{"formula": "Mn₄Ba₃Si₁₆", "sg": "No. 139", "xc": "GGA-PBE", "highest spin magnetic moment among all atomic sites [Bohr magnetons]": 1.650}
{"formula": "Co₂₃B₃C₃", "sg": "No. 160", "xc": "GGA-PBE", "enthalpy of formation [eV/atom]": -0.02}
{"formula": "ZrHf₂GeSi₂N₈", "sg": "No. 5", "case": "ε_[010] = -1%, uniaxial", "xc": "HSE06@PBE", "calculated smallest direct gap [eV]": 3.065}
{"formula": "AlCo₆Ir₂Ta₃", "sg": "No. 8", "case": "pressure: 12 GPa", "xc": "r²SCAN", "mean atomic volume [Å^3/atom]": 12.6}
{"formula": "MgZnTe2", "sg": "R3m", "xc": "GGA-PBEsol", "lowest optical-branch frequency at the BZ center (negative for an imaginary mode) [cm-1]": 39.15}
{"formula": "α-MnS", "sg": "Fm-3m", "xc": "GGA-PBE", "remark": "not the ground state; doubtful", "mean atomic volume [Å^3/atom]": 16.4, "expt.": "volume 17.82 Å³/atom (diffraction)"}
{"formula": "BiCoZr", "sg": "No. 216", "case": "under uniaxial strain of -1.5% in the [001] direction, other dimensions fixed", "xc": "MACE-MPA-0 (machine-learned potential)", "energy relative to the unstrained structure [meV per atom]": 3.899, "σ (uniaxial, tension positive) [GPa]": -4.269}
{"formula": "Cu2AuAl", "sg": "Fm-3m", "case": "at 2.5 GPa", "xc": "GGA-PBEsol", "unit cell dimension a [Å]": 5.978, "volumetric mass density [g/cm3]": 10.91, "nearest-neighbor distance averaged over all atoms [Å]": 2.588, "shortest Cu–neighbor distance in the first coordination shell [Å]": 2.588, "longest Cu–X distance (X = first-shell neighbor) [Å]": 2.588, "relative volume change [%]": -1.539}